Task: estimate the HSE06 result for Ba3As2O8 in R-3m, rhombohedral (on the lattice of Ba3V2O8).
Answer: theoretical smallest direct gap 6.460 eV

Task: estimate the HSE12s result for Al4SbBi3 in P-43m, cubic.
Answer: theoretical smallest direct gap 0.810 eV, hole mass (harmonic mean over directions) 0.094 m_e, shear modulus (Hill average) 29.14 GPa, Young's modulus (Hill average) 72.94 GPa, elastic constant C11 76.13 GPa and elastic constant C12 35.37 GPa

Q: What does HSEsol give for AuLaS2 in P21/m, monoclinic (+1.2% uniaxial strain along [100])?
A: The theoretical smallest direct gap is 2.231 eV.

Q: What does DD-RSH-CAM give for In2CN2O2 in P63/mmc?
A: The theoretical smallest direct gap is 4.229 eV.

Q: What does DD-r²SCANH give for silicon(IV) oxide in Ibam, orthorhombic?
A: The theoretical smallest direct gap is 10.52 eV.
In experiments on SiO2 (P42/mnm), the optical gap is 8.75 eV (single crystal, 290 K, optical absorption threshold).

Task: estimate the HSE03 result for AlGaN2 in R-3m, rhombohedral (+1.6% uniaxial strain along [11-20]).
Answer: theoretical smallest direct gap 3.802 eV

Task: estimate the rev-vdW-DF2 result for Cd2PbSrO2S2 in P3m1, trigonal (on the lattice of SrPbZn2O2S2).
Answer: theoretical smallest direct gap 2.054 eV

Task: estimate the M05-2X result for BiSc3SeTe5 in Cm, monoclinic (+1% biaxial strain in the (100) plane).
Answer: theoretical smallest direct gap 3.610 eV

Task: estimate the mTASK result for B1 lead monosulfide (-2% biaxial strain in the (111) plane).
Answer: theoretical smallest direct gap 1.278 eV
Experimentally, unstrained PbS (rocksalt, Fm-3m) has a smallest direct gap of 0.41 eV (300 K, direct).

Task: estimate the LDA result for Cd4MgS2Se3 in R3m, rhombohedral (-4.5% uniaxial strain along [0001], other dimensions held).
Answer: theoretical smallest direct gap 0.791 eV

Task: estimate the HSE06+D3(BJ) result for AuAgS in P21/m, monoclinic.
Answer: theoretical smallest direct gap 0.565 eV and hole mass (harmonic mean over directions) 0.228 m_e

Q: What does HSE06 give for copper(I) tetracyanoborate in P-43m, cubic?
A: The theoretical smallest direct gap is 4.938 eV.

Task: estimate the r2SCAN result for chalcopyrite lithium indium disulfide in I-42d, tetragonal.
Answer: theoretical smallest direct gap 2.707 eV
Experiment gives LiInS2 (Pna21) a band gap of 3.57 eV (298 K).

Task: estimate the B1WC result for AgLuFr2Br6 in Fm-3m, cubic (+0.75% uniaxial strain along [110]).
Answer: theoretical smallest direct gap 4.406 eV

Task: estimate the SCAN+rVV10 result for Na2ClBr in P4/mmm, tetragonal.
Answer: theoretical smallest direct gap 5.463 eV

Q: What does r²SCAN-L give for α-cristobalite GeO2 in P41212 (+1.5% uniaxial strain along [100])?
A: The theoretical smallest direct gap is 3.550 eV.
In experiments on unstrained GeO2 (rutile, P42/mnm), the band gap is 4.68 eV.